First-principles data

| Formula | Space group | System | Functional | Result | experimental value |
|---|---|---|---|---|---|
| AgK2SbCl6 | P21/c, #14 | - | r2SCAN+rVV10 | V/N 27.1 Å^3/atom | - |
| ThOTe | P4/nmm | - | DFT (r2SCAN) | theoretical lowest direct bandgap 1.10 eV | optical gap = 1.45 eV (at an unstated temperature, by optical absorption, on a single crystal) |
| 20 µm thick, 2.8×10¹⁶ cm⁻³ doped wurtzite AlGaN2 drift region | - | - | PBE bands corrected to HSE06 with PBE electron-phonon scattering, in energy-diffusion and device equations | electrical breakdown voltage 1460 V; E_max at breakdown 4.11 MV/cm | - |
| alpha-LiIO3 | - | H interstitial defect | the study of a defect (r2SCAN+rVV10, against HSE06's band edges) | energy of formation of the defect with the Fermi energy at the gap centre, in the growth limit that favours it 1.27 eV | - |